Compound & Symmetry & System & Method & Remark & Result & expt. \\
\hline
Ba(BrO3)2·H2O & C2/c & - & r2SCAN & - & energy of formation -0.8 eV per atom & formation enthalpy -1050 kJ/mol for BaH2Br2O7 (compiled standard thermodynamic table) \\
MnCoGa & P-3m1 & - & r2SCAN & - & largest atomic moment 3.54 μB; magnetisation 0.00 T; size of the spin polarisation at Fermi level 0.00 %; lead of parallel spins over the best other order -25 meV per magnetic atom & - \\
La2ZnNiO6 & R-3 & - & r²SCAN+U & - & volume 12 Å³ per atom & - \\
(131)-oriented ZrNb2C2 surface & C2/c & - & PBEsol & - & surface energy 2.2 J/m² & - \\
NaYO2 & C2/c & - & HSE06 & - & energy of formation -2.9 eV per atom & - \\
hexagonal FeSn & - & - & r2SCAN & - & net moment 1.2 μB per atom & - \\
ordered Mg0.75Hg0.25S & P-43m & - & r2SCAN & - & density 3.57 g/cm³; energy above competing phases 32 meV/atom; cohesive energy 3.45 eV/atom & - \\
alpha-cristobalite GeO2 & - & - & derived from r²SCAN and from the RPA on formation and cohesion (on r²SCAN's orbitals) & - & excess of the RPA's formation energy over the functional's -0.06 eV per atom & - \\
Sc5Ni2Bi & I4/mcm & - & r2SCAN & the crystal is unstable & energy given off on taking up H2 2.27 eV per molecule & - \\
murdochite-type Ni6MnO8 & Fm-3m & - & HSE06 & the magnetic order is undecided & largest atomic moment 2.65 μB; magnetisation 0.24 T; lead of parallel spins over the best other order -89 meV per magnetic atom & - \\
(0001)-oriented Zr5Pb3 surface & P6_3/mcm & - & r2SCAN & - & work function 3.3 eV & - \\
Tm5Co2Ag & I4/mcm & - & revTPSS & - & density 10.31 g/cm³; states at Fermi level 0.71 per eV per atom & - \\
(10-11)-oriented Ho2Th surface & R-3m & - & r2SCAN & - & work function 3.4 eV & - \\
Bi2Sb2S3 & R-3m & - & HSE06 with spin-orbit coupling & - & excess of the least direct gap over the band gap by HSE06 with spin-orbit coupling 0.01 eV; narrowing of HSE06's band gap by spin-orbit coupling -0.16 eV; band gap by HSE06 without spin-orbit coupling 0.00 eV & - \\
SiSb & P-6m2 & - & AFQMC on cohesion (with the RPA's size correction) & - & cohesive energy by AFQMC 3.63 eV per atom; share of the cohesive energy that comes from correlation 54 % & - \\
ordered Ga0.125Al0.875N & Cm & - & r2SCAN & - & bulk modulus 209 GPa & - \\
Nb2FeAl3 & P63/mmc & (10-11) surface & r2SCAN & - & surface energy 2.3 J/m² & - \\
Bi3FeO6 & Cmc2_1 & - & r²SCAN+U & - & density 8.38 g/cm³; energy above competing phases 70 meV/atom & - \\
(11-20)-oriented CoF3 surface & R-3c & - & r2SCAN & - & surface energy 0.5 J/m² & - \\
Co2P5O16 & P2/c & - & PET-OMat corrected by r²SCAN+U, by classical dynamics & - & mean linear thermal expansion from 300 K to 1200 K in dynamics under a potential corrected by DFT 10.7 10⁻⁶/K & - \\
(20-21)-oriented wurtzite MgTe surface & - & - & r2SCAN & may be polar & surface energy 0.5 J/m² & - \\
Li4LaP2 & R-3m & - & r2SCAN & - & net moment 0.0 μB per atom & - \\
6H-Ba3GdRu2O9 & - & - & r2SCAN & - & density 6.83 g/cm³; energy above competing phases -2 meV/atom; cohesive energy 5.71 eV/atom & - \\
YInSe3 & R3m & - & r²SCAN+rVV10 & - & density 5.12 g/cm³; energy above competing phases 26 meV/atom; cohesive energy 4.43 eV/atom & - \\
GePN3 & Cc & - & r2SCAN & - & net moment 0.0 μB per atom & - \\
(001)-oriented Mn3Fe5 surface & Cmmm & - & r2SCAN & - & surface energy 2.0 J/m² & - \\
(001)-oriented Ba10Cu5O17 surface & Immm & - & r2SCAN & - & work function 2.4 eV & - \\
(103)-oriented Na4Mn2O5 surface & Fddd & - & r2SCAN & - & surface energy 0.7 J/m² & - \\
Tb2PtGe3 & P6/mmm & - & r2SCAN & - & volume 21 Å³ per atom & - \\
Co3Ga2Sn2 & Immm & - & PBEsol+DMFT at 600 K with a fixed double counting, paramagnetic & - & paramagnet's gap by DMFT 0.0 eV; mass enhancement by DMFT 1.56; electronic heat capacity coefficient γ by DMFT, per formula unit 22.3 mJ/(mol K²); largest instantaneous local moment along one axis by DMFT 1.37 μB; paramagnet's largest lasting local moment along one axis by DMFT 0.29 μB & - \\
perovskite GdGaO3 & - & - & HSE06 & - & energy of formation -2.8 eV per atom & - \\
LiTaO2 & P63/mmc & - & derived from the RPA on the volume (on r²SCAN's orbitals) & - & density by the RPA 9.66 g/cm³ & - \\